GGA-PBE predicts that Rb5Ag3 (P3m1) has a ΔHf of 0.09 eV/atom.
PBE+D3(BJ) predicts that W3ReS4Se4 (P3m1) has a density of states within about 0.4 eV of the Fermi energy of 0.236 states/eV per atom.
GGA-PBEsol gives AuCuSn2 (P-3m1) (+3% (10-10) biaxial strain, out-of-plane dimension fixed) a density of states within about 0.2 eV of the Fermi energy of 0.345 states/eV per atom, a Fermi velocity averaged over the Fermi surface of 10.95 10⁵ m/s, a strain energy of 20.60 meV atom⁻¹ and an average in-plane stress (tensile positive) of 5.174 GPa.
GGA-PBEsol predicts that PbSn4S5 (I4/mmm) has a lattice constant a of 4.085 Å, a cell length c of 28.89 Å, a calculated density of 5.802 g/cm^3 and a mean NN distance of 2.843 Å. When PbSn4S5 (montesite) is measured, the density is 5.66 g/cm³ (natural, massive; species status uncertain).
optB88-vdW gives WNbSe2Te2 (P3m1) a volume of 25.1 Å3/atom.
GGA-PBE gives NaBaZrBiO6 (F-43m) a ΔHf of -2.14 eV/atom.
PBE+D3 predicts that sodium metathioborate (P2_1/c) has a hole effective mass (harmonic mean over directions) of 0.756 m0.
CHGNet 0.3.0 (machine-learned potential) predicts that SnSi6C7 (R3m) ([0001], [1-100] shear strain component = +6.75%) has a strain energy of 9.322 meV atom⁻¹ and a shear stress τ of 3.865 GPa.
GGA-PBEsol predicts that NiAs-type aluminum arsenide has a density of states within about 0.2 eV of the Fermi energy of 0.201 states/eV per atom, a Fermi velocity averaged over the Fermi surface of 6.768 10⁵ m/s and a relative energy vs. the sphalerite-type polymorph of 177.1 meV atom⁻¹.
GGA-PBE gives Ga7P4Sb3 (Cm) (Cm-type order, 52% pairs of dissimilar atoms) (remark: doubtful: the gap is so narrow that the bands may be crossed or inverted) a calculated minimum direct band gap of 0.112 eV.
GGA-PBEsol gives CrFePtPd (Pmm2) ([001], [010] shear strain component = +2.25%) a total magnetic moment per atom of 0.00 μB per atom.
rVV10 predicts that CoPbH3 (Cmcm) has a lattice constant a of 3.301 Å, a lattice parameter b of 14.01 Å, a cell length c of 5.074 Å, a calculated density of 7.623 g/cm^3, a mean NN distance of 1.497 Å and a minimum first-shell distance around Co of 1.604 Å.
r2SCAN+D3(BJ) gives AlB5N6 (P-62m) (remark: doubtful) a conduction-band effective mass of 0.77 m0.
rev-vdW-DF2 gives ordered CdPbS1.5Se0.5 (P3m1) a conduction-band effective mass of 0.28 m0.
PBE+D3(BJ) predicts that Bi3Te2Se (P3m1) (-2.4% biaxial strain in the (0001) plane, other dimensions held) (remark: doubtful: the gap is so narrow that the bands may be inverted) has a conduction-band effective mass of 0.09 m0.
Stillinger-Weber (force field) gives Hg6S5Se (P3m1) a volume of 25.6 Å3/atom.
MACE-MPA-0+D3(BJ) (machine-learned potential) gives zirconium silicon sulfide (P4/nmm) (+2.4% (001) biaxial strain) (remark: without LO-TO splitting) an ω_max(Γ) of 338 1/cm. In the lab, unstrained ZrSiS (tetragonal PbFCl-type, P4/nmm) shows a highest zone-centre phonon of 347 cm⁻¹ (single crystal, 300 K, Raman spectroscopy).
GGA-PBEsol predicts that an isolated sheet of BiSbSeTe2 (-3% uniaxial strain along the shortest lattice vector) has an E_vac − E_CBM of 4.33 eV.
GGA-PBEsol predicts that MnBi2Se4 (C2/m) (-1.5% biaxial strain in the (001) plane) has a lattice constant a of 12.86 Å, a lattice parameter b of 3.961 Å, a cell length c of 15.21 Å, a calculated density of 7.452 g/cm^3, a mean NN distance of 2.680 Å and a minimum first-shell distance around Mn of 2.549 Å. Experimentally, MnBi2Se4 (C2/m) has a = 13.384, b = 4.093, c = 15.224 Å (on the paper's own axes).
r2SCAN+D3(BJ) predicts that hydrogen chloride (I4mm) (remark: doubtful) has a lattice constant a of 3.844 Å and a cell length c of 5.178 Å.
GGA-PBE gives Lu3Mn2Si3 (Cmcm) a ΔHf of -0.65 eV/atom.
SevenNet-0 (machine-learned potential) gives Al3PAsSb (Cm) a volume of 24.3 Å3/atom.
HSE predicts that La2Zr2O7 (Fd-3m) (+4.5% uniaxial strain along [001]) has a calculated electronic band gap of 5.44 eV.
HSE06@PBE predicts that Si2GeO6 (C2) ([010] axis strained uniaxially by -1%) has a calculated electronic band gap of 6.59 eV.
PET-OMat-S (machine-learned potential) predicts that Sc4In3N7 (C2/m) (remark: without LO-TO splitting) has an ω_max(Γ) of 586 1/cm.
GGA-PBE gives CaMgZnN2 (P2/c) (cell parameters taken from SrMgZnN2) a mean NN distance of 2.244 Å and an average distance from the Ca site to its first coordination shell of 2.800 Å.
r²SCAN gives Ge3C (R3m) a calculated density of 5.535 g/cm^3, a mean NN distance of 2.124 Å, a lattice constant a of 3.629 Å, a cell length c of 18.15 Å and a mean distance d_avg of the 4 nearest atoms from the C site of 2.131 Å.
r²SCAN gives BaCuRuAs2 (I-4m2) a volume of 21.4 Å3/atom.
revPBE predicts that an isolated sheet of hafnium diselenide has a calculated electronic band gap of 0.45 eV.
PET-OMAD-S (machine-learned potential) predicts that delafossite CuRhO2 (R-3m) (-0.8% uniaxial strain along [1-100]) has a volume of 11.5 Å3/atom. In the lab, unstrained CuRhO2 (R-3m) shows a volume of 11.71 Å³/atom (diffraction).
LDA+U gives O3-potassium chromium disulfide (ferromagnetic configuration) a maximum local spin moment of 3.024 μ_B. When KCrS2 (R-3m) is measured, the ordered moment is 3.04 μB (for Cr, by neutron scattering).
PBE+D3(BJ) predicts that TaPtS2Se2 (P-3m1) (-1% (0001) biaxial strain) has a lattice constant a of 3.476 Å, a cell length c of 11.16 Å, a calculated density of 8.508 g/cm^3, a mean NN distance of 2.486 Å, a minimum first-shell distance around Pt of 2.374 Å and a longest Pt bond length in the first coordination shell of 2.374 Å.